Calculated properties

As2Mg2Mn (Ibam, No. 72) was studied in GGA-PBE, where its mean atomic volume equals 19 Å³ per atom.
MnCN2 (Pnnm) was studied in HSE06 hybrid DFT, where its calculated minimum direct band gap equals 3.85 eV.
Within r2SCAN+rVV10, BCa3N3 (P4/mmm, No. 123) is found to have a magnetic moment of 0.0 Bohr magnetons per atom.
CCl5F3Ti (P-1, No. 2) was studied in r2SCAN+rVV10, where its ρ equals 2.30 g/cc and its cohesive energy (E_coh) equals 3.89 eV per atom.
Within r2SCAN meta-GGA, CsCd4Bi3 (P4/mmm) (no spin) is found to have a modulus of rigidity of 9 GPa and a Young's modulus of elasticity of 25 GPa.
NbRhSi (Pnma, No. 62) was studied in GGA-PBE, where its ΔH_f equals -0.9 eV per atom.
Within r2SCAN meta-GGA, B2CoMgNi2 (P6222, No. 180) (spin-unpolarized) is found to have a mean atomic volume of 10 Å³ per atom.
LiFeF4 (I41md) was studied in r2SCAN+rVV10, where its max. AM spin splitting equals 0.59 eV, its average altermagnetic spin splitting equals 0.106 eV and its energy by which the lowest altermagnetic ordering is favored over its best non-AM competitor equals 29.1 meV per magnetic atom.
TaVRu2 (Fm-3m) was studied in GGA-PBE, where its mean atomic volume equals 15 Å³ per atom.
NeS4V2 (C2/m, No. 12) was studied in r2SCAN meta-GGA (remark: the magnetic order is undecided), where its magnetic moment equals 0.3 Bohr magnetons per atom.
Within HSE06 hybrid DFT, YNbPd2Sn2 (I-42d) is found to have a calculated minimum direct band gap of 0.93 eV.
Within r2SCAN meta-GGA, YPdZn2 (Cmcm) is found to have a formation energy with respect to competing phases of 19 meV atom⁻¹ and a DOS at the Fermi level of 0.55 per eV per atom.
Na2WO4 (I-42d) was studied in HSE06 hybrid DFT, where its mean atomic volume equals 17 Å³ per atom. Measurements on Na2WO4 (Fd-3m) find a volume of 13.59 Å³/atom (298 K, diffraction).
Au3BiBr6 (R-3, No. 148) was studied in r2SCAN+D4, where its ΔH_f equals -0.4 eV per atom.
Within PBE+U, Fe2O5P (C2/c, No. 15) is found to have a ΔH_f of -2.1 eV per atom.
rubidium niobate (RbNbO3) (R3m, No. 160) was studied in r2SCANh, where its magnetic moment equals 0.0 Bohr magnetons per atom.
Within an independent-particle absorption spectrum (r2SCAN, shifted to G0W0's gap), P2S6Ti (Fdd2, No. 43) (gap: G0W0, wavelength: 589, thickness: 500) is found to have a calculated absorption onset relative to the band gap of 0.02 eV, a n at 589 nm of 2.61 and a refractive-index anisotropy at 589 nm of 0.420.
Within the Bethe-Salpeter equation (on r2SCAN's bands), rock salt potassium fluoride (gap: G0W0) is found to have a S_1 exciton binding energy (BSE) of 1.778 eV, a splitting between the lowest singlet and the lowest bright exciton of 0.000 meV, a first bright exciton's total oscillator strength of 7.91 per nm³, an oscillator strength of the first bright exciton along its strongest polarization direction of 7.9 per nm³ and an exciton singlet–triplet splitting of 217.7 meV. Experimentally, KF (Fm-3m) has an exciton binding energy of 0.9 eV (tightly bound (Frenkel) exciton).
SrCrCl4 (I4/mcm) was studied in r2SCAN+rVV10, where its ρ equals 3.08 g/cc, its formation energy with respect to competing phases equals 25 meV atom⁻¹ and its cohesive energy (E_coh) equals 3.99 eV per atom.
Within r2SCAN+D4, bismuth oxysulphide (Bi2O2S) (Amm2, No. 38) is found to have a ΔH_f of -1.0 eV per atom.
1T-TiTe2 (P-3m1) was studied in r2SCAN meta-GGA, where its ΔH_f equals -0.8 eV per atom. Measurements on it find a formation enthalpy of -50.9 kcal/mol.
ThBi2 (I4/mmm) was studied in r2SCAN+rVV10, where its ρ equals 11.34 g/cc, its formation energy with respect to competing phases equals 28 meV atom⁻¹, its cohesive energy (E_coh) equals 4.51 eV per atom and its DOS at the Fermi level equals 0.33 per eV per atom.
CuGe3Li2Y3 (Amm2, No. 38) was studied in GGA-PBEsol (remark: metallic, and in good metals electrons carry most of the heat), where its Debye average elastic wave velocity (v_m) equals 3.48 km/s, its fastest elastic wave speed in any crystal direction equals 5.63 km/s, its slowest speed of sound in any crystal direction equals 2.75 km/s, its acoustic impedance Z (polycrystal) equals 28.2 MRayl and its κ_min (Cahill, 300 K) equals 0.82 W/mK.
AgLaOSe (Cmme, No. 67) was studied in r2SCAN meta-GGA, where its magnetic moment equals 0.0 Bohr magnetons per atom.